Computed values

Crystal, Symmetry, System, experiment, Method, Result
rhombohedral AlGeTe, R-3m, -, -, r2SCAN+rVV10, density 4.47 g/cm³; energy above competing phases -34 meV/atom; cohesive energy 3.77 eV/atom
rhombohedral germanium monosulfide, R3m, -, "GeS (amorphous): density 3.31 g/cm³ (red-brown form, specific gravity)", DFT (PBEsol), density 4.49 g/cm³
rhombohedral CsBa₃SnBi, R3m, -, -, DFT (r2SCAN), volume 52.6 Å³ per atom
trigonal Y₂H₂O, P-3m1, -, -, DFT (r2SCAN), resistivity at 300 K of a square wire 8 nm wide in r2SCAN 30.0 μΩ cm
NaLiAl2Te4, I-4, carriers: holes, -, "PBEsol, with the gap widened to HSE06's", electronic permittivity with the gap widened to HSE06's 5.3; static permittivity with the gap widened to HSE06's 7.7
ThPoTe3, P4/nmm, "wavelength: 1100, thickness: 10", -, DFT (r2SCAN), chroma C* 8; share of sunlight that a flat surface absorbs 45 %; transmittance of daylight through a film 10 nm thick 46 %; width of the hyperbolic range of photon energy 0.60 eV; contrast of the reflectance between polarisations at 1100 nm 41 points
monoclinic Hg₂As₃I, C2/c, -, -, r2SCAN+rVV10, static permittivity 20.9
tetragonal TaWSi₄, P4/mmm, -, -, rev-vdW-DF2, volume 14.1 Å³ per atom
orthorhombic thorium germanate, Cmcm, -, -, DFT (r2SCAN), net moment 0.00 μB per atom
trigonal Ca₂SBr₂, P-3m1, -, -, DD-RSH-CAM with spin-orbit coupling, calculated band gap 5.82 eV
anti-Th3P4-type La₄Bi₃, -, -, -, DFT (r2SCAN), largest atomic moment 0.30 μB; magnetisation 0.13 T; size of the spin polarisation at Fermi level 8 %; lead of parallel spins over the best other order 15 meV per magnetic atom
cubic K₂UZrO₆, Fm-3m, -, -, DFT (PBEsol), calculated band gap 2.15 eV
hexagonal Li₅B₂H₂, P-6m2, -, -, DFT (r2SCAN), energy of formation -0.23 eV per atom
NaCa4Pb13Sb2, P4/m, -, -, DFT (r2SCAN), volume 29.5 Å³ per atom
tetragonal KAgPo, P4/nmm, -, -, hybrid DFT (HSE06), calculated band gap 0.79 eV
hexagonal NeHfCl₃, P6₃/mmc, -, -, r2SCAN+rVV10, width of the clear window above the lowest plasmon 3.10 eV; width of the hyperbolic range of photon energy 2.13 eV; chroma C* 49; lightness L* 62; redness a* -6; yellowness b* 48
cubic AgScS₂, Fd-3m, -, -, "r2SCAN, of the electrons alone, at long wavelengths", birefringence 0.000; refractive index 2.857
orthorhombic RbAgCl₂, Cmcm, -, -, "r2SCAN, averaged at 300 K", mean hole mass 2.319 mₑ
rhombohedral Li₈PtO₆, R-3, -, -, DFT (r2SCAN), net moment 0.00 μB per atom
tetragonal ThRu₂P₂, I4/mmm, -, -, linear response in PBEsol, electron-phonon coupling λ 0.40
tetragonal MgGa₂Te₄, I-42m, -, -, DFT (r2SCAN), net moment 0.00 μB per atom
rhombohedral tin disulfide, R-3m, -, SnS2 (P-3m1): electronic permittivity 7.6 (in the basal plane), DFT (r2SCAN), electronic permittivity 6.70
orthorhombic SrLaScO₄, Cmcm, -, -, DFT (r2SCAN), net moment 0.00 μB per atom
Pd3Hg2, I4/mmm, -, -, r2SCAN+rVV10, density 14.35 g/cm³; energy above competing phases 23 meV/atom; cohesive energy 3.18 eV/atom; states at Fermi level 0.27 per eV per atom